crystal, space group, system, method, remark, result, experiment
t-zirconium(IV) oxide, -, -, rigid-ion Morse (force field), doubtful, mean atomic volume 11 Å³ per atom, volume = 11.13 Å³/atom (diffraction)
ordered Ca0.5Sr0.5F2, R-3m, -, PET-MAD-S 1.6 (machine-learned potential), -, mean atomic volume 15 Å³ per atom, -
matlockite-type bismuth(III) oxybromide, -, -, RPBE+D3, -, incompressibility 38 GPa, -
CoAg, P4/nmm, -, PBE, -, density of states within about 0.2 eV of the Fermi energy 0.772 states/eV per atom; mean magnitude of the group velocity on the Fermi surface 3.653 10⁵ m/s; spin polarisation in the vicinity of the Fermi level -56.40 %; G_VRH 43.63 GPa; polycrystalline Young's modulus (Hill) 116.6 GPa; stiffness matrix element C11 170.8 GPa, -
Sc4In3N7, C2/m, -2% uniaxial strain along [010], PBE, -, me* 0.92 mₑ, -
TaGe, F-43m, -, CHGNet 0.3.0 (machine-learned potential), without LO-TO splitting, highest optical phonon frequency at Γ 222 1/cm, -
cubic perovskite lead(II) zirconate, -, -, PBEsol, doubtful, reciprocal of the direction-averaged inverse hole effective mass 1.590 mₑ, -
calcium dichloride, -, freestanding sheet, r²SCAN, -, CBM depth below vacuum 2.1 eV, -
SnW2O8, Cmmm, -, PW91, -, density of states within about 0.4 eV of the Fermi energy 0.157 states/eV per atom, -
YHfC2, R-3m, -, PBEsol, -, incompressibility 183 GPa, -
HfZr2CN2, P3m1, -, PBEsol, -, lattice parameter a 3.238 Å; c 7.911 Å; density 9.271 g/cm3; average nearest-neighbor distance 2.274 Å; shortest center-to-vertex distance in the C coordination polyhedron 2.262 Å; first-shell C bond distance (max.) 2.303 Å, -
CoCdZn2O4, Pm, -, PBE, -, magnetization M 0.4 μB per atom, -
NbW, Pm-3m, -, SCAN, -, density of states within about 0.2 eV of the Fermi energy 0.547 states/eV per atom; mean magnitude of the group velocity on the Fermi surface 8.701 10⁵ m/s, -
ordered InP0.2Sb0.8, R3m, "-2.25% uniaxial strain along [0001], other dimensions held", PET-OMAD-S (machine-learned potential), -, energy relative to the unstrained structure 4.421 meV atom⁻¹; uniaxial stress (tension positive) -1.902 GPa, -
PdNb2Te6, -, "freestanding sheet, -1.5% biaxial strain in its plane", rev-vdW-DF2, -, density of states within about 0.2 eV of the Fermi energy 0.293 states/eV per atom; energy relative to the unstrained structure 4.000 meV atom⁻¹; mean in-plane stress (σxx + σyy)/2 (negative in compression) -1.028 N/m, -
CaZnO2, R-3m, -, PBEsol, -, E_form -2.2 eV/atom, -
ordered In0.5Ga1.5O3, Cm, -, HSE06@PBE, -, computed band gap Eg 2.9 eV, "In0.5Ga1.5O3 (alloy, monoclinic beta-Ga2O3 type (dominant), C2/m): band gap = 4.55 eV (film)"
ordered InP0.25As0.75, Cmm2, +3.6% biaxial strain in the (100) plane, GFN1-xTB (tight binding), without LO-TO splitting, highest optical phonon frequency at Γ 308 1/cm, -
YLuO3, P63/mmc, -, MS2, -, computed Eg (direct) 3.537 eV, -
InGaAlAs3, Imm2, -0.5% uniaxial strain along [010], PBE, -, computed Eg (direct) 0.287 eV, -
RuCoSi4, R-3m, at 6 GPa, PBE, -, computed band gap Eg 0.0 eV, -
BST 50/50, Amm2, -, SevenNet-l3i5 (machine-learned potential), -, mean atomic volume 13 Å³ per atom, -
WPtS4, P-6m2, at 1.5 GPa, r²SCAN, -, density of states within about 0.2 eV of the Fermi energy 0.498 states/eV per atom, -
ScV2N2Br, P-6m2, +4.5% uniaxial strain along [1-100], PBEsol, -, mean transverse strain ε_trans -0.727 %, -